Experimentally, LaZn (Pm-3m) has a formation enthalpy of -59.99 kJ/mol (powder, 298 K, solution calorimetry in liquid tin). LaZn (space group Imma) was studied in HSE06 hybrid DFT (remark: doubtful: it includes the strain energy of another functional's geometry), where its formation energy equals -0.28 eV atom⁻¹.